DFT results

When Na₂SrCl₄ (#55) is calculated with r²SCAN+rVV10, the density is 2.51 g/cm³ and the cohesive energy is 3.77 eV/atom.

We ran HSE06 multiphonon capture (equal parabolas, linear coupling) plus radiative capture on Zn in GaN and found that its log10 of the hole capture coefficient is -5.22 cm³/s.

When the (001) surface of Hf2Ag (I4/mmm) is calculated with r²SCAN+rVV10, the work function is 4.27 eV.

When PdTlBi₂ (#129) is calculated with r2SCAN, the density is 10.22 g/cm³, the cohesive energy is 2.72 eV/atom and the states at Fermi level is 0.418 per eV per atom.

We ran r2SCAN on Al2O3: the α-Al2O3(0001) surface with 2 Cl and 2 H added, and 1 O removed, structure 64676c and found that its energy from the start is -0.13 eV.

We ran r2SCAN on Lu2Si2O7 (C2/m) and found that its calculated band gap is 5.31 eV. Measurements on it find an optical gap of 7.15 eV (10 K, exciton peak in synchrotron VUV luminescence excitation).

We ran r²SCAN+U on La2NiO4 (Immm) and found that its energy of formation is -2.96 eV per atom.

When U₂OsAl₃ (#194) is calculated with r2SCAN, the volume is 18.8 Å³ per atom.

When ordered fcc (L1_2) Ir₃Ta at a degree of Ta richness of 0.5 is calculated with our DFT code (PBE, five facets), the mean surface energy is 2.87 J/m², the share of the leading facets is 57.3 % and the spread of the work function is 409 meV.

We ran r2SCAN on Ba3TiO5 (P63mc) and found that its density is 5.04 g/cm³, its energy above competing phases is 14 meV/atom and its cohesive energy is 5.94 eV/atom.

When La₂Co₂Ga (#15) is calculated with r2SCAN, the net moment is 0.00 μB per atom.

When the Cu Σ5(100) twist grain boundary co-doped with Ti and Zr is calculated with VASP (PBEsol), the work of separation is 3.17 J/m² and the segregation energy is -0.870 eV per solute.